Calculated properties

LaAgC (space group C2/m); r²SCAN; volume per atom: 20.9 Å³ per atom
Gd$_5$C$_6$Cl$_3$ (space group C2/m); r²SCAN; volume per atom: 18.6 Å³ per atom
Sr$_4$SeS$_3$ (space group P4/mmm); r2SCAN+rVV10; volume per atom: 28.0 Å³ per atom
MnPd$_4$Te (space group C2/m); r²SCAN; volume per atom: 16.1 Å³ per atom
FrTl$_3$Br$_8$ (space group P$\bar{3}$m1); r2SCAN+rVV10; volume per atom: 49.2 Å³ per atom
MgS (space group Pmmn); r²SCAN; volume per atom: 24.4 Å³ per atom [observed: MgS (Fm-3m): volume = 17.61 Å³/atom (diffraction)]
SrFeF$_5$ (space group Immm); r2SCAN+U; volume per atom: 16.4 Å³ per atom [observed: SrFeF5 (P21/c): volume = 13.46 Å³/atom (diffraction)]
Pd$_8$Al$_2$Sn (space group Immm); r²SCAN; volume per atom: 15.4 Å³ per atom
K$_2$Ce$_2$CoO$_6$ (space group C2/m); r2SCAN+U; volume per atom: 17.4 Å³ per atom
La$_3$NiSn$_3$Ge$_2$ (space group P$\bar{6}$2m); r²SCAN; volume per atom: 24.8 Å³ per atom
C$_{14}$H$_{16}$N$_2$O$_3$ (space group P$\bar{1}$); r2SCAN+rVV10; volume per atom: 8.7 Å³ per atom
Sc$_5$ZnGa$_4$ (space group P4/mmm); r²SCAN; volume per atom: 18.6 Å³ per atom